First-principles data

With hybrid DFT (HSE06), we obtain for Cs2MnHF5 (space group I4mm, No. 107) a calculated energy gap of 4.83 eV. Calculations on an ultrathin sheet of MoSeTe with PBE0@PBE yield a calculated energy gap of 2.51 eV. Calculations on the (100) surface of Co3Ni2Si10 (space group C2/m, No. 12) (d_slab = 11.0 Å) with DFT (PBE) yield a calculated energy gap of 0.00 eV. Calculations on an ultrathin sheet of Janus SnSSe (space group P3m1, No. 156) (N = 4 layers) with HSE06@PBE yield a calculated energy gap of 1.06 eV. Experiment gives SnSSe (alloy, P-3m1) a band gap of 1.59 eV (nanostructure, diffuse reflectance). With DFT (LDA), we obtain for CdCuSeSO8 (space group Cm, No. 8) a calculated energy gap of 0.00 eV. Calculations on Sr2PbSnO6 (space group C2/m, No. 12) with DFT (PBE) yield a calculated energy gap of 0.85 eV. Calculations on the (001) surface of rutile-type CaBr2 (d_slab = 8.8 Å) with hybrid DFT (HSE06) yield a calculated energy gap of 5.32 eV. Calculations on the (100) surface of YAl4N5 (space group C2/m, No. 12) (d_slab = 13.0 Å) with hybrid DFT (HSE06) yield a calculated energy gap of 1.26 eV.